Simulation summary

formula; symmetry; measured; functional; remark; result
cubic ScNi; Pm-3m; formation enthalpy = -89.3 kJ/mol (give or take 0.024, by direct synthesis calorimetry); vdW-DF2; -; formation energy from the elements -0.61 eV per atom
C16 Zr2Ni; I4/mcm; C33 = 144.8 GPa (single crystal, 293 K), C44 = 23.99 GPa (single crystal, 293 K), C66 = 9.66 GPa (single crystal, 293 K); vdW-DF3-opt2; -; "second-order elastic constant C33 168 GPa; second-order elastic constant C44 26.2 GPa; second-order elastic constant C66 8.6 GPa"
tolbachite (copper dichloride); -; formation enthalpy = -220.1 kJ/mol (298 K); HSEsol; -; formation energy from the elements -0.73 eV per atom
cubic Laves phase LuFe2; -; -; vdW-DF3-opt2; -; formation energy from the elements -0.19 eV per atom
MgCu2-type ZrFe2; -; bulk modulus = 148.2 GPa; PBE+D3; -; bulk modulus B 167 GPa
D019 Sc3In; -; a = 6.42, c = 5.18 Å (X-ray diffraction); r²SCAN; -; "a 6.402 angstrom; lattice constant c 5.215 angstrom"
orthorhombic K2CuNbS4; Fddd; -; BEEF-vdW; -; formation energy from the elements -1.11 eV per atom
tetragonal EuPd2Si2; I4/mmm; highest zone-centre phonon = 339 cm⁻¹ (tetragonal ThCr2Si2-type, single crystal, 300 K, Raman scattering); r2SCAN+D3; without LO-TO splitting; highest-frequency Γ mode without LO–TO splitting 374 cm-1